According to r²SCAN, Cr4GaCuTe8 in F-43m has a modulus of rigidity of 28 GPa and a tensile modulus of 73 GPa.

According to r²SCAN, GdB in Cmcm has a net magnetization of 0.00 μ_B/atom.

According to r2SCAN+rVV10, ordered Cd0.2Zn0.8Se in I-4 has a bulk modulus K of 65 GPa.

At the r²SCAN level, Bi4Si3O12 in I-43d shows a cell volume per atom of 14.4 Å3/atom. When it is measured, the volume is 14.28 Å³/atom (diffraction).

According to r2SCAN+rVV10, Hf2Se3 in Cc has a cell volume per atom of 22.2 Å3/atom.

At the HSE level, Al2GaN3 in Cmc2_1 (temperature: 300) shows a κ_L along c at 300 K (HSE06, phonon BTE) of 114.71 W/m·K.

According to HSE, InAgTe2 in I-42d has a smallest HSE06 direct gap between the first and second conduction bands near the band edge (up to 5 eV) of 1.64 eV.

At the r²SCAN level, ordered Mg1.5Zn0.5Au in P-3m1 shows a modulus of rigidity of 29 GPa and a tensile modulus of 77 GPa.

At the phonons alone in PBEsol, at 300 K level, Sc5Pd4Si6 in Immm shows an electron mean free path at 300 K of 7.5 nm.

According to the RPA on formation and cohesion (on r2SCAN's orbitals), CuPd2Cr in P4/mmm has a formation energy E_f at the RPA level of -0.15 eV per atom and a RPA atomization energy per atom of 3.66 eV per atom.

At the r²SCAN level, Sn2CaO5 in Pbam shows a modulus of rigidity of 53 GPa and a tensile modulus of 138 GPa.

At the r2SCAN+rVV10 level, a (10-17)-oriented surface of ordered Bi2Te1.5S1.5 in R3m shows a surface energy of 0.50 J/m².